Calculated properties

formula & symmetry & system & functional & result & experimental value \\
\hline
B2 erbium antimonide & - & - & r2SCAN+rVV10 & formation enthalpy -0.91 eV atom⁻¹ & ErSb (Fm-3m): formation enthalpy = -226.7 kJ/mol (EMF) \\
monoclinic Ni2CoCe2 & C2/m, no. 12 & - & DFT (r2SCAN) & calculated energy gap 0.00 eV & - \\
rhombohedral Al7Au3La & R-3c, no. 167 & - & DFT (r2SCAN) & worst-axis ρ0λ 67.6 ×10⁻¹⁶ Ω m² & - \\
monoclinic Cu5Se4O12Cl2 & P21/c, no. 14 & - & r2SCAN shifted to the HSE06 gap & refractive index n (λ → ∞) 1.95; ε∞ 3.80; refractive index at 589 nm 2.02; double refraction at long wavelengths 0.147; Δn at 589 nm 0.181; Abbe number 16 & - \\
monoclinic SnMgF4 & C2/c, no. 15 & - & DFT (r2SCAN) & Sn 5s orbital occupancy per atom 1.9; mean energy of the filled tin 5s states measured from the valence band edge -3.32 eV; Sn 5p orbital occupancy per atom 0.7; mean energy of the filled tin 5p states measured from the valence band edge -4.79 eV; F 2p orbital occupancy per atom 5.7; mean energy of the filled fluorine 2p states measured from the valence band edge -4.09 eV & - \\
tetragonal Sn4Pd15Mn & P4/mmm, no. 123 & - & DFT (r2SCAN) & mean Bader atomic volume of manganese 11.1 Å^3; mean Bader atomic volume of palladium 16.2 Å^3; mean Bader atomic volume of tin 15.4 Å^3 & - \\
monoclinic CuLiNaH3 & P21/m, no. 11 & - & DFT (r2SCAN) & formation enthalpy -0.20 eV atom⁻¹ & - \\
monoclinic ScLa3S6 & P21/m, no. 11 & - & r2SCAN+rVV10 & minimum scandium–sulfur bond distance d_min 2.53 Å; minimum lanthanum–sulfur bond distance d_min 2.70 Å & - \\
rhombohedral AmCs4O6 & R-3c, no. 167 & - & DFT (r2SCAN) & effective density of states at the valence band edge at room temperature 1.6e+20 cm^-3; splitting between the top valence band and the next same-spin band 0.10 eV; energy offset to the valence-band maximum of the other spin channel 0.02 eV & - \\
YMgAg4Al2 & R-3m & - & DFT (r2SCAN) & C11 151 GPa; C12 63.6 GPa; C13 65.6 GPa; C33 87.3 GPa; C44 30.6 GPa; C14 -18.0 GPa & - \\
tetragonal Sn9La2Ca & P4/mmm, no. 123 & - & DFT (r2SCAN) & interband imaginary permittivity ε″ at 0.5 eV 79; interband imaginary permittivity ε″ at 0.75 eV 70; interband imaginary permittivity ε″ at 1 eV 67; interband imaginary permittivity ε″ at 1.25 eV 45; interband imaginary permittivity ε″ at 1.5 eV 35; interband imaginary permittivity ε″ at 2 eV 19 & - \\
Pt(SO4)2 & P21/c & - & r2SCAN+rVV10 & ΔE_hull 55 meV atom⁻¹; atomization energy per atom 4.20 eV atom⁻¹; volumetric mass density 4.50 g/cm³; formation enthalpy with spin-orbit coupling -1.019 eV atom⁻¹ & - \\
Au2InSb & R-3m & - & DFT (r2SCAN) & average interband ε₂ between 800 and 2500 nm 48 & - \\
orthorhombic Mg5Rb2Sb4 & Cmcm, no. 63 & antimony-121 Mössbauer spectra & r2SCAN+rVV10 & mean isomer shift δ with respect to InSb 1.38 mm/s & - \\
Ba5Zr2N6 & C2/c & - & hybrid DFT (HSE06) & calculated energy gap 2.11 eV & - \\
Fe2NiPt3 & Cmmm & - & DFT (r2SCAN) & magnetisation μ0M 1.25 T; spin polarization at EF -63 % & - \\